When Cu<sub>3</sub>N [#221] is calculated with HISS (remark: without LO-TO splitting), the highest optical phonon frequency at Γ is 682 cm-1. In experiments on Cu3N (cubic anti-ReO3, Pm-3m), the highest zone-centre phonon is 629.1 cm⁻¹ (film, FTIR reflectivity and transmissivity). When Al2GeS [I-42d] (-1.5% biaxial strain in the (110) plane) is calculated with SevenNet-l3i5 (machine-learned potential) (remark: without LO-TO splitting), the highest optical phonon frequency at Γ is 326 cm-1. When CaMnCr<sub>4</sub>Se<sub>8</sub> [#216] (-0.5% axial strain in the [111] direction) is calculated with PET-OMat-S (machine-learned potential) (remark: without LO-TO splitting), the highest optical phonon frequency at Γ is 271 cm-1. We ran PET-OMAD-S (machine-learned potential) on Pd<sub>2</sub>AuZn<sub>3</sub> [#123] (under biaxial strain of +1% in the (001) plane) (remark: without LO-TO splitting) and found that its highest optical phonon frequency at Γ is 201 cm-1. We ran GAM on K<sub>2</sub>Na<sub>2</sub>MgZn<sub>3</sub>P<sub>4</sub> [#42] (remark: without LO-TO splitting) and found that its highest optical phonon frequency at Γ is 326 cm-1. We ran GGA-PBEsol on W<sub>3</sub>V [#65] (remark: without LO-TO splitting) and found that its highest optical phonon frequency at Γ is 275 cm-1. We ran r²SCAN on BaIr<sub>2</sub>Ru [#160] (remark: without LO-TO splitting) and found that its highest optical phonon frequency at Γ is 180 cm-1. We ran r²SCAN on TaIrSi [F-43m] (-2.25% biaxial strain in the (001) plane) (remark: without LO-TO splitting) and found that its highest optical phonon frequency at Γ is 309 cm-1. We ran HSEsol on PdV [#221] (remark: without LO-TO splitting) and found that its highest optical phonon frequency at Γ is 175 cm-1. When SbTe<sub>5</sub> [#10] (+3% biaxial strain parallel to (001), zero out-of-plane strain) is calculated with DFT-LDA (remark: without LO-TO splitting), the highest optical phonon frequency at Γ is 137 cm-1. We ran GGA-PBEsol on Ba<sub>4</sub>P<sub>2</sub>FBr [#10] (remark: without LO-TO splitting) and found that its highest optical phonon frequency at Γ is 238 cm-1. When rutile VO<sub>2</sub> is calculated with GGA-PBEsol (remark: without LO-TO splitting), the highest optical phonon frequency at Γ is 696 cm-1. In experiments on VO2 (low-temperature phase, P21/c), the highest zone-centre phonon is 710 cm⁻¹ (infrared-active, E perpendicular to a_m, infrared spectroscopy). We ran r²SCAN on LiInZrSe<sub>3</sub> [#11] (remark: without LO-TO splitting) and found that its highest optical phonon frequency at Γ is 424 cm-1. We ran r²SCAN on Cu2Ga2SeSTe2 [C2] (remark: without LO-TO splitting) and found that its highest optical phonon frequency at Γ is 301 cm-1. When Cd<sub>4</sub>HgTe<sub>5</sub> [#160] ([11-20], [0001] shear strain component = +1.5%) is calculated with PET-MAD-S 1.6 (machine-learned potential) (remark: without LO-TO splitting), the highest optical phonon frequency at Γ is 158 cm-1. We ran GGA-PBEsol on TiCrRu5Ir [Amm2] (at 16 GPa) (remark: without LO-TO splitting) and found that its highest optical phonon frequency at Γ is 278 cm-1.